DFT results

ZnNi8 in I4/mmm, -1% [110] uniaxial strain
functional: r²SCAN
DOS near E_F (about ±0.2 eV): 1.146 states/eV per atom
electron spin polarization in an energy window around E_F: -70.34 %
maximum local spin moment: 0.614 μ_B

Sr3TiAl2O9 in P-3m1
functional: MACE-MPA-0 (machine-learned potential)
average volume per atom: 11.7 Å^3/atom

CoIn2 in Fddd, at 10 GPa
functional: r²SCAN
theoretical band gap: 0.00 eV

Sc3Te2Se2 in C2/m
functional: GGA-PBEsol
min. optical phonon freq. at Γ (imag. as negative): 71.35 cm^-1

Ga5Ti4Sc in P4/mmm
functional: r²SCAN
DOS near E_F (about ±0.2 eV): 0.614 states/eV per atom
electron spin polarization in an energy window around E_F: 9.39 %
maximum local spin moment: 0.304 μ_B

AlCu5Ni6 in Immm, +2% [010] uniaxial strain, lateral dimensions fixed
functional: EV93
DOS near E_F (about ±0.4 eV): 1.141 states/eV per atom

Sr3V2Se7 in I4/mmm, at 3 GPa
functional: GGA-PBEsol
cell length a: 4.659 Å
c-axis length: 25.78 Å
mass density: 5.446 g/cm3
mean nearest-neighbor separation: 2.588 Å
minimum first-shell distance around V: 2.359 Å
distance from vanadium to the furthest atom in its first coordination sphere: 2.423 Å

HfZnF6 in P-31c
functional: SevenNet-0 (machine-learned potential)
K_0: 28 GPa

CH4N2O in P-421m, at 3 GPa
functional: PBEsol+D3(BJ)
direction-averaged hole mass m_h (harmonic mean): 4.783 m_e

Re3Si in Fm-3m
functional: optB86b-vdW
stiffness matrix element C44: 42.43 GPa
Poisson's ratio from the Hill-averaged bulk and shear moduli: 0.436
polycrystalline longitudinal elastic wave velocity v_l: 4.706 km/s
transverse wave speed c_T in a polycrystalline solid: 1.583 km/s
elastic Debye temperature θ_D: 221.3 K

Fe3VTa2 in R-3m
functional: GGA-PBEsol
polycrystalline longitudinal elastic wave velocity v_l: 5.444 km/s
transverse wave speed c_T in a polycrystalline solid: 2.803 km/s
elastic Debye temperature θ_D: 398.4 K

InPbSb in P63mc
functional: HSE06
DOS near E_F (about ±0.2 eV): 0.276 states/eV per atom

CuAuY2 in Pmc21
functional: PET-MAD-S 1.6 (machine-learned potential)
remark: without LO-TO splitting
highest phonon wavenumber at q = 0 (without LO–TO splitting): 167 cm^-1

ordered Sb2S1.5Se1.5, freestanding sheet, strained +4% along both in-plane axes
functional: GGA-PBEsol
remark: doubtful
EA: 4.99 eV

Al2Te5 in C2/m
functional: MACE-MPA-0 (machine-learned potential)
average volume per atom: 32.5 Å^3/atom

TiW2AlC2 in P63/mmc, -1.5% biaxial strain in the (0001) plane
functional: r²SCAN
cell length a: 2.937 Å
c-axis length: 19.06 Å
mass density: 10.88 g/cm3
mean nearest-neighbor separation: 2.229 Å
minimum first-shell distance around Ti: 2.131 Å
distance from titanium to the furthest atom in its first coordination sphere: 2.131 Å

C14H8Hg2I4S6 in P-1, (001) plane strained biaxially by +2.25%
functional: r2SCAN+D3(BJ)
theoretical minimum direct band gap: 2.047 eV

ScMgNO in Pbcm
functional: GGA-PBEsol
enthalpy of formation: -2.32 eV/atom

36H-SiC in P3m1
functional: HSE06
remark: doubtful: it includes the strain energy of another functional's geometry
enthalpy of formation: -0.31 eV/atom
measured: SiC (β, cubic, F-43m): formation enthalpy -65.3 kJ/mol (298 K)

FeSi-type cobalt monogermanide, (001) plane strained biaxially by -1.2%
functional: vdW-DF2
strain energy: 1.092 meV/atom
⟨σ_∥⟩ (tension positive): -1.067 GPa

Ni7Pt in P-6m2
functional: GGA-PBEsol
min. optical phonon freq. at Γ (imag. as negative): 111.2 cm^-1

Au2V in Cmcm, (010) plane strained biaxially by +2.4%
functional: HSE06
remark: doubtful: the result may have an error that comes from the set-up or the analysis
maximum local spin moment: 2.534 μ_B

C20H12N4NiS8 in P-1, 4 GPa
functional: HSE06+D3(BJ)
remark: doubtful: the run may have ended in a false, metastable or unconverged electronic or spin state
magnetic moment per atom: 0.03 μ_B/atom

MoHf3S5Te3 in P3m1
functional: optB88-vdW
enthalpy of formation: -1.22 eV/atom

NiY2O4 in I4/mmm
functional: r²SCAN
average volume per atom: 11.9 Å^3/atom

perovskite MgGeO3 in Pnma
functional: r²SCAN
theoretical minimum direct band gap: 3.882 eV
measured: MgGeO3 (Pbca): optical gap 5.68 eV (polycrystal, 295 K, diffuse reflectance)

ordered Si0.5Ge1.5N2O in P1, (001) plane strained biaxially by +3%
functional: r2SCAN+rVV10
effective mass of electrons: 0.35 m_e

ordered AlP0.5As0.5 in R3m, (10-10) plane strained biaxially by -1.6%
functional: HSE06
distance from aluminum to the furthest atom in its first coordination sphere: 2.428 Å
strain along the (10-10) plane normal: 1.073 %

Ga3Rh4Ge in R3
functional: optPBE-vdW
remark: doubtful: it includes the strain energy of another functional's geometry
enthalpy of formation: -0.52 eV/atom

wurtzite ZnS in P63mc, -1.5% biaxial strain in the (11-20) plane
functional: GGA-PBEsol
cell length a: 3.751 Å
c-axis length: 6.113 Å
mass density: 4.284 g/cm3
mean nearest-neighbor separation: 2.302 Å
minimum first-shell distance around Zn: 2.302 Å
distance from zinc to the furthest atom in its first coordination sphere: 2.310 Å
measured: unstrained ZnS (P63mc): a = 3.823, c = 6.261 Å (diffraction); unstrained ZnS (wurtzite 2H, P63mc): density 4.09 g/cm³ (X-ray density)

CoAg2W in Cmcm
functional: HSE06
DOS near E_F (about ±0.2 eV): 0.477 states/eV per atom

Tilden's reagent in Pnma, 3 GPa
functional: HSE06+D3
theoretical minimum direct band gap: 2.822 eV